Computed values

Compound  Space group  System  Functional  Remark  Highest optical phonon frequency at Γ [1/cm]  experiment
aluminum diboride  P6/mmm, no. 191  [0001] axis strained uniaxially by +1%  HISS  without LO-TO splitting  1044  unstrained AlB2 (hexagonal AlB2-type, P6/mmm): highest zone-centre phonon 980 cm⁻¹ (Raman scattering)
indium scandium oxide InScO₃  R3c, no. 161  -  DFT (PBEsol)  without LO-TO splitting  624  -
MgAl8  I4/mmm  -  hybrid DFT (HSE06)  without LO-TO splitting  294  -
BaCaAsF  P4/nmm  -  DFT-LDA  without LO-TO splitting  262  -
TiNbSnC  P-6m2  -  DFT (PBEsol)  without LO-TO splitting  635  -
potassium copper gallium fluoride K₂CuGaF₆  C2/m, no. 12  -  SevenNet-l3i5 (machine-learned potential)  without LO-TO splitting  546  -
ZrTiBr8  P2  -  r²SCAN+D3(BJ)  without LO-TO splitting  340  -
ScNbO4  I41/amd  -  PET-OMAD-S (machine-learned potential)  without LO-TO splitting  909  -
NaCl-type tin monoselenide  -  [111] axis strained uniaxially by -1.5%  DFT (PBEsol)  without LO-TO splitting  50  -
mercury gallium selenide  P4̄2m, no. 111  -  hybrid DFT (HSE06)  without LO-TO splitting  268  -
HgGeF6  R-3m  on the lattice of HgHfF6  DFT (PBEsol)  without LO-TO splitting  577  -
Pt₂ZrS₄Te₂  P3m1, no. 156  -  r²SCAN+rVV10  without LO-TO splitting  327  -
In₄As₂NP  Cm, no. 8  [001] axis strained uniaxially by +1%  DFT (r2SCAN)  without LO-TO splitting  454  -
AlB2-type HfB2  P6/mmm  +2% uniaxial strain along [1-100]  PET-OMAD-S (machine-learned potential)  without LO-TO splitting  756  -
hafnium platinum silicide HfPt₆Si₄  P6̄m2, no. 187  -  hybrid DFT (HSE06)  without LO-TO splitting  461  -
Mo₄InGeC₂  P6̄m2, no. 187  -  DFT (PBEsol)  without LO-TO splitting  619  -